Computed values

| formula | symmetry | case | expt. | functional | remark | result |
|---|---|---|---|---|---|---|
| (010)-oriented marcasite-type osmium diphosphide surface | Pnnm, orthorhombic | 17.7 Å slab | - | HSE06 | - | CBM depth below vacuum 4.72 eV |
| (11-20)-oriented ordered In0.5Al0.5P0.5As0.5 surface | R3m, rhombohedral | 8.2 Å slab | - | GGA-PBE | - | mean nearest-neighbour distance 2.451 angstrom; film thickness measured between the outermost atomic centers 7.171 angstrom; shortest nearest-neighbor distance 2.365 angstrom |
| rock-salt LaP | Fm-3m | - | volume = 27.18 Å³/atom (diffraction) | GGA-PBEsol | - | atomic volume 26.7 A^3/atom |
| (100)-oriented O4TiV surface | P-421m, tetragonal | 9.1 Å slab | - | GGA-PBEsol | - | γ_surf 0.70 J/m2 |
| rock-salt CaS | Fm-3m | (001) surface, 11.3 Å film | bulk CaS (Fm-3m): smallest direct gap = 5.34 eV | PW91 | - | calculated smallest direct gap 2.515 eV |
| (100)-oriented Ba2MnSb4Ti surface | I-4m2, tetragonal | 11.1 Å slab | - | GGA-PBE | doubtful | γ_surf 0.69 J/m2 |
| (110)-oriented PtRh surface | P4/mmm, tetragonal | 11.6 Å slab | - | GGA-PBEsol | - | D(E) averaged from about 0.2 eV below to about 0.2 eV above E_F 1.781 states/eV per atom |
| BiGeSbTe4 | Cm, monoclinic | 2D form, 1-layer slab | bulk BiGeSbTe4 (trigonal, R-3m): band gap = 0.2 eV | r²SCAN | - | calculated smallest direct gap 0.684 eV |
| SnTe4Ti | P3m1, trigonal | antimony-on-titanium substitution, sublattice concentration 1/4 | - | PBE+D3(BJ) | - | unit cell dimension a 4.023 angstrom; cell parameter along the c axis 12.53 angstrom; mean dopant-site bond length (CN = 6) 2.970 angstrom; relative variation of the volume per atom 2.690 % |
| ordered Ta0.5Nb0.5MoAl6 | Pmmm, orthorhombic | tungsten-on-molybdenum substitution, sublattice concentration 1/4 | - | LAK | doubtful: it includes the strain energy of another functional's geometry | substitution energy E_sub 0.56 eV |
| CoAs | Pnma | - | - | GGA-PBE | - | D(E) averaged from about 0.4 eV below to about 0.4 eV above E_F 0.574 states/eV per atom; spin polarization around the Fermi energy 9.09 %; largest atomic spin magnetic moment 0.269 μB |
| ordered Mg0.5Hg0.5Te | R3m, rhombohedral | - | - | PBEsol+D3(BJ) | - | calculated energy gap between occupied and unoccupied states 0.199 eV |
| GaNbO4 | C2/m | (001) surface, 12.6 Å film | - | GGA-PBEsol | - | CBM depth below vacuum 3.56 eV |
| boron arsenide (BAs) | P63/mmc, hexagonal | 2D form, 3L | - | r²SCAN | - | CBM depth below vacuum 4.94 eV |
| ε-Cu3Sn | Pmmn, orthorhombic | - | formation enthalpy = -32.8 kJ/mol, or -0.085 eV/atom (orthorhombic Cu3Ti type) | GGA-PBEsol | - | formation energy -0.03 eV atom⁻¹ |
| (100)-oriented Ca4OPSb surface | I4mm, tetragonal | 6.8 Å slab | - | LDA | - | vacuum work function 3.01 eV |
| (010)-oriented BiS2Sb3Te4 surface | Cm, monoclinic | 8.3 Å slab | - | GGA-PBE | - | γ_surf 0.22 J/m2 |
| O5SeTiZr | - | 2D form | - | GGA-PBEsol | doubtful | ionization potential 6.58 eV |
| (010)-oriented ordered Hf0.5Ti0.5Si surface | Pmc21, orthorhombic | 15.4 Å slab | - | PET-OMAD-S (machine-learned potential) | - | γ_surf 2.41 J/m2 |
| (100)-oriented MoSi2-type PdZr2 surface | I4/mmm, tetragonal | 6.6 Å slab | - | GGA-PBEsol | - | D(E) averaged from about 0.2 eV below to about 0.2 eV above E_F 1.049 states/eV per atom |
| tantalum carbide (TaC) | P63mc, hexagonal | (10-10) slab, 11.8 Å slab | - | GGA-PBEsol | - | calculated energy gap 0.00 eV |
| GaIn2Sb3 | Cm, monoclinic | tellurium-on-antimony substitution (next to 2 Ga and 2 In), sublattice concentration 1/15 | - | r²SCAN | - | calculated energy gap between occupied and unoccupied states 0.000 eV |
| ordered BaHf0.5Zr0.5O3 | Fm-3m, cubic | vanadium-on-zirconium substitution, doped with 25% vanadium | - | GGA-PBE | - | total spin magnetic moment of the cell 0.998 μB |
| tungsten diselenide (WSe2) | P63/mmc, hexagonal | neutral lithium interstitial, -4.5% biaxial (0001) strain, 24-atom supercell, Se-rich conditions | - | optB88-vdW | doubtful: it includes the strain energy of another functional's geometry | formation energy 0.48 eV |